cubic hafnium zirconium oxide (HfZr3O) (space group Pm-3m) was studied in r²SCAN, where its a-axis length equals 4.534 Å, its crystallographic density Dx equals 8.339 g/cc and its mean nearest-neighbour distance equals 2.455 Å.

rhombohedral C1 Cr1 N1 Ti1 (space group R3m) (7.5 GPa) was studied in r²SCAN, where its a-axis length equals 2.988 Å, its c equals 14.22 Å, its crystallographic density Dx equals 5.702 g/cc and its mean nearest-neighbour distance equals 2.067 Å.

Within r²SCAN, monoclinic cobalt indium silicide (CoInSi) (space group P21/m) is found to have an a-axis length of 4.626 Å, a cell parameter along the b axis of 3.952 Å, a c of 5.288 Å, a crystallographic density Dx of 7.273 g/cc, a mean nearest-neighbour distance of 2.395 Å and a β (conventional cell) of 107.6 deg.

tetragonal MoPt4 intermetallic (space group I4/m) (under biaxial strain of +0.5% in the (001) plane) was studied in r²SCAN, where its a-axis length equals 6.268 Å, its c equals 3.884 Å, its crystallographic density Dx equals 19.07 g/cc, its mean nearest-neighbour distance equals 2.743 Å, its d_min(Mo–first shell) equals 2.755 Å and its maximum first-shell bond length around molybdenum equals 2.805 Å.

Within r²SCAN, LiYS2 (space group I41/amd) (+0.8% biaxial strain in the (001) plane) is found to have an a-axis length of 5.473 Å, a c of 11.12 Å, a crystallographic density Dx of 3.191 g/cc, a mean nearest-neighbour distance of 2.723 Å, a d_min(Li–first shell) of 2.737 Å and a maximum first-shell bond length around lithium of 2.839 Å.

trigonal Ge1 Sn1 Te3 (space group P-31m) was studied in r²SCAN+rVV10, where its a-axis length equals 7.154 Å, its c equals 7.166 Å, its crystallographic density Dx equals 6.003 g/cc, its mean nearest-neighbour distance equals 2.652 Å and its mean separation ⟨d⟩ between tin and its 6 closest neighbors equals 3.085 Å.

Within r²SCAN, Cu2GeS2Te (space group Imm2) (+2% uniaxial strain along [010]) is found to have an a-axis length of 3.938 Å, a cell parameter along the b axis of 11.70 Å, a c of 5.487 Å, a crystallographic density Dx of 5.145 g/cc, a mean nearest-neighbour distance of 2.333 Å and a d_min(Te–first shell) of 2.622 Å.

Li3BrICl (space group Cc) (+1.5% biaxial strain in the (100) plane) was studied in r²SCAN, where its a-axis length equals 7.202 Å, its cell parameter along the b axis equals 12.70 Å, its c equals 7.334 Å, its crystallographic density Dx equals 2.773 g/cc, its mean nearest-neighbour distance equals 2.482 Å and its d_min(Li–first shell) equals 2.377 Å.

monoclinic yttrium scandium indium nitride (YScIn2N4) (space group P2/m) (under biaxial strain of +1.2% in the (001) plane) was studied in r²SCAN, where its a-axis length equals 5.715 Å, its cell parameter along the b axis equals 3.387 Å, its c equals 5.772 Å, its crystallographic density Dx equals 6.651 g/cc, its mean nearest-neighbour distance equals 2.334 Å and its d_min(N–first shell) equals 2.306 Å.

tetragonal Ni3Sn intermetallic (space group I4/mmm) was studied in GGA-PBEsol, where its a-axis length equals 3.749 Å, its c equals 7.081 Å, its crystallographic density Dx equals 9.836 g/cc, its mean nearest-neighbour distance equals 2.578 Å and its mean separation ⟨d⟩ between tin and its 12 closest neighbors equals 2.603 Å.

Within r²SCAN, tetragonal cadmium tin selenide (Cd3SnSe4) (space group I-42m) is found to have an a-axis length of 6.299 Å, a c of 12.51 Å, a crystallographic density Dx of 5.163 g/cc and a mean nearest-neighbour distance of 2.693 Å.

Within r²SCAN+D3(BJ), trigonal S4 Te2 Zr3 (space group P3m1) (under biaxial strain of -1% in the (0001) plane) is found to have an a-axis length of 3.725 Å, a c of 18.69 Å, a crystallographic density Dx of 4.858 g/cc, a mean nearest-neighbour distance of 2.629 Å, a d_min(Te–first shell) of 2.897 Å and a maximum first-shell bond length around tellurium of 2.899 Å.

orthorhombic magnesium mercury cadmium sulfide (MgHg2Cd2S5) (space group Imm2) was studied in HSE, where its a-axis length equals 4.147 Å, its cell parameter along the b axis equals 4.149 Å, its c equals 29.16 Å, its crystallographic density Dx equals 5.367 g/cc and its mean nearest-neighbour distance equals 2.525 Å.

Within r²SCAN, hexagonal YRu intermetallic (space group P63/mmc) is found to have an a-axis length of 4.707 Å, a c of 4.784 Å, a crystallographic density Dx of 6.872 g/cc and a mean nearest-neighbour distance of 2.681 Å.

tetragonal Br4 I2 K2 Te1 (space group I4/m) (under biaxial strain of -1.5% in the (001) plane) was studied in r²SCAN, where its a-axis length equals 7.522 Å, its c equals 11.69 Å, its crystallographic density Dx equals 3.913 g/cc, its mean nearest-neighbour distance equals 2.949 Å, its d_min(Br–first shell) equals 2.719 Å and its maximum first-shell bond length around bromine equals 2.719 Å.

Within r²SCAN, orthorhombic TaW2Mo intermetallic (space group Immm) (8 GPa) is found to have an a-axis length of 3.159 Å, a cell parameter along the b axis of 4.456 Å, a c of 8.994 Å, a crystallographic density Dx of 16.91 g/cc, a mean nearest-neighbour distance of 2.722 Å and a d_min(Ta–first shell) of 2.731 Å.

Within r²SCAN, orthorhombic gallium aluminum arsenide (GaAl2As3) (space group Immm) is found to have an a-axis length of 3.750 Å, a cell parameter along the b axis of 5.255 Å, a c of 11.27 Å, a crystallographic density Dx of 5.211 g/cc and a mean nearest-neighbour distance of 2.623 Å.

Within r²SCAN+D3(BJ), triclinic Al1 C1 Cl4 Cu1 O1 (space group P-1) (ε_[100] = -0.5%, uniaxial) is found to have an a-axis length of 6.658 Å, a cell parameter along the b axis of 6.913 Å, a c of 8.493 Å, a crystallographic density Dx of 2.362 g/cc, a mean nearest-neighbour distance of 1.847 Å and a d_min(Cu–first shell) of 1.801 Å. Measurements on Al1 C1 Cl4 Cu1 O1 (P-1) find a = 6.875, b = 7.009, c = 8.736 Å (single crystal, 298 K, single-crystal X-ray diffraction, on the paper's own axes).

Pb5S2Se2Te (space group R3m) (+2% uniaxial strain along [0001]) was studied in HSE, where its a-axis length equals 4.329 Å, its c equals 54.42 Å, its crystallographic density Dx equals 7.816 g/cc, its mean nearest-neighbour distance equals 3.012 Å, its d_min(Te–first shell) equals 3.162 Å and its maximum first-shell bond length around tellurium equals 3.293 Å.

triclinic C2 F6 O3 (space group P-1) (6 GPa) was studied in r²SCAN+D3(BJ), where its a-axis length equals 4.386 Å, its cell parameter along the b axis equals 6.847 Å, its c equals 7.159 Å, its crystallographic density Dx equals 2.940 g/cc, its mean nearest-neighbour distance equals 1.340 Å and its d_min(O–first shell) equals 1.382 Å.

rhombohedral La2CoSn intermetallic (space group R3m) (under biaxial strain of +0.8% in the (11-20) plane) was studied in r²SCAN, where its a-axis length equals 4.638 Å, its c equals 16.72 Å, its crystallographic density Dx equals 7.340 g/cc, its mean nearest-neighbour distance equals 2.887 Å, its d_min(La–first shell) equals 3.036 Å and its maximum first-shell bond length around lanthanum equals 3.785 Å.

Within r²SCAN, Föppl-structure lithium peroxide (ε_[11-20] = -1%, uniaxial) is found to have an a-axis length of 3.105 Å, a c of 7.585 Å, a crystallographic density Dx of 2.422 g/cc, a mean nearest-neighbour distance of 1.779 Å, a d_min(O–first shell) of 1.537 Å and a maximum first-shell bond length around oxygen of 1.537 Å. When unstrained LiO (P63/mmc) is measured, a = 3.142, c = 7.65 Å (experimental geometry quoted from Föppl) and the density is 2.3 g/cm³.

Within r²SCAN, wurtzite magnesium telluride is found to have an a-axis length of 4.573 Å, a c of 7.451 Å, a crystallographic density Dx of 3.739 g/cc, a mean nearest-neighbour distance of 2.797 Å and a mean separation ⟨d⟩ between magnesium and its 4 closest neighbors of 2.798 Å. In the lab, it shows a = 4.53, c = 7.34 Å (wurtzite) and a density of 3.86 g/cm³ (hexagonal).

CdI2-type hafnium disulfide (6 GPa) was studied in r²SCAN+D3(BJ), where its a-axis length equals 3.542 Å, its c equals 5.461 Å, its crystallographic density Dx equals 6.791 g/cc, its mean nearest-neighbour distance equals 2.504 Å, its d_min(S–first shell) equals 2.504 Å and its maximum first-shell bond length around sulfur equals 2.504 Å. Experiment gives HfS2 (P-3m1) at ambient pressure a = 3.635, c = 5.856 Å. Experiment gives HfS2 (hexagonal, P-3m1) at ambient pressure a density of 6.03 g/cm³ (theoretical density).